Crystal & Space group & System & Method & Cell volume per atom [Å³ per atom] & measured \\
\hline
Sr3HfTi2O9 & P-3m1 & - & DFT (LDA) & 12 & - \\
GaAlPSb & Pmm2 & - & rev-vdW-DF2 & 25 & - \\
WHf$_2$SiO$_8$ & #6 & P = 4.5 GPa & DFT-PBEsol & 11 & - \\
HfTi$_3$N$_4$ & #12 & biaxially strained by -3% in the (100) plane & DFT-r2SCAN & 10 & - \\
tritellurium dichloride & #14 & - & SevenNet-l3i5+D3(BJ) (machine-learned potential) & 30 & volume 30.26 Å³/atom (diffraction) \\
Li$_6$SbBi & #166 & - & DFT-r2SCAN & 18 & - \\
caesium silver indium chloride double perovskite & - & - & PET-OMAD-S (machine-learned potential) & 28 & volume 28.68 Å³/atom (213 K, diffraction) \\
In$_4$B$_4$As$_3$P$_5$ & #25 & - & PBE+D3 & 19 & - \\
rhombohedral elemental antimony & - & - & DFT-PBEsol & 30 & volume 30.20 Å³/atom (diffraction) \\
zirconium disulphide & #205 & - & DFT-r2SCAN & 21 & - \\
Zn6B2C3O3 & Pmm2 & at 3 GPa & PET-OMat-S (machine-learned potential) & 11 & - \\
Cr$_3$MnSi$_4$ & #146 & - & MACE-MPA-0 (machine-learned potential) & 12 & - \\
Al$_3$B$_3$N$_5$P & #156 & P = 2 GPa & r2SCAN+D3(BJ) & 9 & - \\
HgZnS$_2$ & #156 & -3% axial strain in the [11$\bar{2}$0] direction & Stillinger-Weber (force field) & 22 & - \\
antiperovskite Sr$_3$NBi & - & - & DFT-r2SCAN & 29 & - \\
lanthanum orthoniobate & #65 & - & DFT-PBE & 15 & LaNbO4 (C2/c): volume 13.95 Å³/atom (diffraction) \\
SnGe & P63mc & - & GFN1-xTB (tight binding) & 28 & - \\
Cd$_3$ZnS$_4$ & #8 & - & DFT-PBEsol & 23 & - \\
AlWMo$_2$ & #10 & - & EAM (force field) & 16 & - \\
Ge$_2$Zr$_3$O$_{10}$ & #166 & P = 2 GPa & MACE-MPA-0 (machine-learned potential) & 11 & - \\
gray elemental selenium & - & biaxially strained by +3% in the (0001) plane & r2SCAN+D3(BJ) & 28 & unstrained Se (P3121): volume 27.26 Å³/atom (diffraction) \\
Ge$_2$Sb$_2$Se$_5$ & #8 & biaxially strained by -0.8% in the (010) plane & MACE-MPA-0 (machine-learned potential) & 28 & - \\
TiMoCo$_2$ & #65 & - & DFT (LDA) & 12 & - \\
SrY$_2$CoO$_5$ & #71 & biaxially strained by +1.2% in the (001) plane & PET-OMat-S (machine-learned potential) & 14 & - \\
cubic perovskite potassium metatantalate & - & relaxed from R3c & DFT-PBEsol & 13 & volume 12.69 Å³/atom (298 K, diffraction) \\
CdHgSe2 & Pmn21 & - & DFT-PBE & 30 & - \\
Cd$_2$Ti$_2$P$_3$Cl$_3$ & #12 & P = 1.5 GPa & PBE+D3(BJ) & 20 & - \\
K$_3$NaCr$_2$O$_8$ & #164 & - & CHGNet 0.3.0 (machine-learned potential) & 17 & volume 15.97 Å³/atom (diffraction) \\
kesterite-type copper zinc tin sulphide & - & - & MACE-MPA-0 (machine-learned potential) & 20 & volume 20.02 Å³/atom (293 K, diffraction) \\
TlAl$_2$CAs & #99 & biaxially strained by +1% in the (001) plane & revTPSS & 21 & - \\
W$_2$Mo$_2$Se$_7$Te & #8 & - & rVV10 & 22 & - \\
CeCuZn & #44 & - & SCAN & 19 & - \\